First-principles data

DFT-r2SCAN predicts that double perovskite Ba2YBiO6 [Fm-3m] has a volume of 15.9 Å³ per atom. Experiment gives it a volume of 15.73 Å³/atom (diffraction).
r2SCAN+rVV10 predicts that cubic Na3SbSe4 [I-43m] has a static permittivity of 13.0.
r2SCAN, of the electrons alone, at long wavelengths predicts that SrGeP2Se6 [P21] has a birefringence of 0.154 and a refractive index of 2.627.
DFT-r2SCAN predicts that LiMgB [Pnma] has an energy of formation of -0.04 eV per atom.